First-principles data

We ran PBEsol on TiSiO4 (Pmc21) and found that its calculated bandgap energy is 3.72 eV.
When the (1 1 1) niobium surface (5.7 Å thick film) is calculated with PBEsol, the DOS within ~0.2 eV of E_F is 0.880 states/eV per atom.
When Al2CS (P3m1) is calculated with PBEsol, the single-crystal elastic constant C13 is 32.69 GPa, the single-crystal elastic constant C33 is 170.8 GPa, the single-crystal elastic constant C44 is 39.00 GPa, the VRH Poisson's ratio is 0.246, the polycrystalline longitudinal elastic wave velocity v_l is 8.146 km/s and the polycrystalline transverse sound velocity is 4.729 km/s.
When a neutral Si vacancy (site 1 of 2) in Ge3Si3N8 (C2) (28-atom cell) is calculated with PBE, the calculated largest eigenvalue gap in the neighborhood of the Fermi level is 1.922 eV and the calculated energy gap between occupied and unoccupied states is 0.046 eV.
When CaNiH3 (Pm-3m) is calculated with LDA, the DOS within ~0.4 eV of E_F is 0.165 states/eV per atom.
When the (11-20) LaNiSnH2 surface (P63/mmc) (8.9 Å thick film) is calculated with MACE-MPA-0 (machine-learned potential), the surface energy σ is 1.04 J/m2.
When Sn2SiGe3 (P3m1) is calculated with PET-MAD-S 1.6 (machine-learned potential), the V/N is 26.5 Å3/atom.
We ran r2SCAN on the (0 1 0) eta2-AlCu surface (4.0 Å thick film) and found that its surface energy σ is 1.41 J/m2.
We ran mBJ on Y6Sc4InGaN12 (C2/m) and found that its effective mass of electrons is 0.42 m₀.
When a sheet of BN is calculated with HSE06@PBE, the VBM depth below vacuum is 6.64 eV.
We ran RPBE on the (0001) Ru3Ga surface (P63/mmc) (4.4 Å thick film) (remark: doubtful: it includes the strain energy of another functional's geometry) and found that its surface energy σ is 1.40 J/m2.
We ran PBE on the (001) surface of wolframite-type ScTaO4 (P2/c) (7.7 Å film) and found that its mean distance to the closest neighbouring atom is 1.938 Å, its vertical distance between the film's topmost and bottommost nuclei is 6.801 Å and its shortest interatomic contact is 1.856 Å.
When a neutral vacant thallium site (5-fold site) in Tl3AsSe2S (Cm) (28-atom simulation cell) is calculated with r2SCAN, the calculated largest eigenvalue gap in the neighborhood of the Fermi level is 1.153 eV and the calculated energy gap between occupied and unoccupied states is 0.000 eV.
When silica (Pna21) is calculated with HSE06@PBE, the calculated min. direct gap is 7.444 eV. Experimentally, SiO2 (P42/mnm) has an optical gap of 8.75 eV (single crystal, 290 K, optical absorption threshold).
When a two-dimensional crystal of SnCrTe3 is calculated with PBE+U, the electron affinity (EA) is 4.37 eV.
We ran RPBE+D3 on the (0001) α-gallium oxide surface (4.5 Å thick film) and found that its electron affinity (EA) is 3.64 eV. Measurements on Ga2O3 (C2/m) find an electron affinity of 4 eV.